DFT results

Within r²SCAN, Al3In2NP4 [No. 160] is found to have a formation energy per atom of -0.47 eV/atom. CaFeIrGe2 [I-4m2] was studied in GGA-PBEsol, where its mean atomic volume equals 16.9 Å^3/atom. In8La2SrBa5 [No. 139] was studied in WC, where its density of states within about 0.4 eV of the Fermi energy equals 0.728 states/eV per atom. Zn4Pt5Co [No. 123] (biaxially strained by +1% in the (001) plane) was studied in PBEsol+DMFT, where its largest lasting magnetic moment of any d shell in the paramagnetic regime equals 1.877 Bohr magnetons and its highest instantaneous on-site magnetic moment of the d electrons equals 2.006 Bohr magnetons. Within r²SCAN, Cu3Co [No. 63] (90° spiral magnetic order) (remark: doubtful) is found to have an E − E(parallel-spin start) of 104.9 meV per Co atom. Within rVV10, CS2 [No. 136] is found to have a theoretical lowest direct bandgap of 2.667 eV. In the lab, SnBr2 (Pnma) shows a band gap of 3.4 eV (powder, 300 K, diffuse reflectance). SnBr2 [P-3m1] was studied in HSE06, where its theoretical lowest direct bandgap equals 2.739 eV. CuLi3I4 [No. 38] was studied in HSE06, where its formation energy per atom equals -1.18 eV/atom. Sn2Co4Mn3 [No. 164] was studied in GGA-PBEsol, where its theoretical E_gap equals 0.00 eV. MnTi4Se8 [No. 166] was studied in TASK, where its density of states within about 0.4 eV of the Fermi energy equals 0.350 states/eV per atom, its spin polarization near the Fermi level equals 76.27 % and its largest local magnetic moment (spin contribution) equals 4.414 Bohr magnetons. Pd6ScTe [No. 123] was studied in r2SCAN+SOC, where its density of states within about 0.2 eV of the Fermi energy equals 0.545 states/eV per atom. MoNb2WAs4 [No. 25] was studied in r²SCAN, where its formation energy per atom equals -0.44 eV/atom. Within HSE06, CsScH2P2O8 [P21/c] (+3% uniaxial strain along [100]) (remark: doubtful: the result may have an error that comes from the set-up or the analysis) is found to have an average electron effective mass of 2.09 mₑ. When YKS2 (R-3m) is measured, the band gap is 4.01 eV (doped, band edge in photoluminescence excitation). YKS2 [No. 166] (with the lattice vectors of KLaS2) was studied in HSE06, where its theoretical E_gap equals 3.60 eV. NiV5Nb6 [No. 71] was studied in HISS, where its mean atomic volume equals 15.3 Å^3/atom. ordered Sn0.5Ge0.5Pb2 [No. 8] (at a pressure of 4 GPa) was studied in r²SCAN, where its maximum distance from Pb to its first-shell neighbors equals 2.919 Å and its volume strain ε_V equals -8.850 %. Within HSE12, Na4BaAs2 [R-3m] (+3% biaxial strain in the (10-10) plane, other dimensions held) is found to have a theoretical lowest direct bandgap of 1.186 eV. Within PET-OMat-S (machine-learned potential), CrIrSc2O8 [No. 65] is found to have a G_VRH of 78.46 GPa, a Hill Young's modulus E_H of 199.5 GPa, a ν_H of 0.271, a polycrystalline longitudinal elastic wave velocity v_l of 6.728 km s⁻¹, a transverse sound velocity v_t of the polycrystalline aggregate of 3.769 km s⁻¹ and a Debye characteristic temperature from elastic data of 552.1 K. As measured, CuAlSe2 (I-42d) has a volume of 21.54 Å³/atom (diffraction). CuAlSe2 [Pmm2] was studied in PET-OMAD-S (machine-learned potential), where its mean atomic volume equals 21.3 Å^3/atom. V2Se3Te [R3m] was studied in HSE06, where its density of states within about 0.2 eV of the Fermi energy equals 0.132 states/eV per atom, its spin polarization near the Fermi level equals 37.59 % and its largest local magnetic moment (spin contribution) equals 1.434 Bohr magnetons. Within HSE06, TlC4O2F2 [No. 2] (remark: doubtful: it relaxed to a cell whose proportions differ from the given one's by over 8%) is found to have a theoretical E_gap of 4.45 eV. Within HSE06, Cd6BeS7 [No. 160] is found to have a mean atomic volume of 23.9 Å^3/atom. Fe3Cr5Mn3Si5 [No. 160] (+3% biaxial (0001) strain at constant perpendicular cell length) was studied in r2SCAN+rVV10 (remark: doubtful: the cells may be in different spin or electronic states, so their differences needn't come from the stated change), where its density of states within about 0.4 eV of the Fermi energy equals 0.590 states/eV per atom. PtMo [No. 51] (biaxially strained by -1.5% in the (001) plane) was studied in r2SCAN+rVV10, where its density of states within about 0.2 eV of the Fermi energy equals 0.598 states/eV per atom and its average Fermi velocity equals 4.318 10⁵ m/s.